First-principles data

Compound  Space group  Method  Shear modulus of elasticity [GPa]  Tensile modulus [GPa]  Poisson's ratio σ  ρ_calc [g cm⁻³]  Bulk modulus of elasticity [GPa]  Universal elastic anisotropy index  measured
NiCa₃Ba  Pm3̄m  r²SCAN  12.4  31.4  0.27  2.81  22.4  0.06  -
Ir  P6₃/mmc  r²SCAN  209  529  0.27  22.4  378  0.10  Ir (Fm-3m): shear modulus 209.6 GPa (polycrystal, 293 K); Ir (fcc, Fm-3m): Young's modulus 517 GPa (293 K, static), Poisson's ratio 0.26 (293 K), density 22.5 g/cm³ (293 K), bulk modulus 341 GPa (powder, 300 K, XRD in diamond-anvil cell)
In₂AgCa₆  P4₂/mnm  r²SCAN  20.7  50.4  0.22  3.39  29.9  0.16  -
AuPdRh₂Ba₆  R3  r²SCAN  8.8  23.6  0.35  5.69  25.4  0.20  -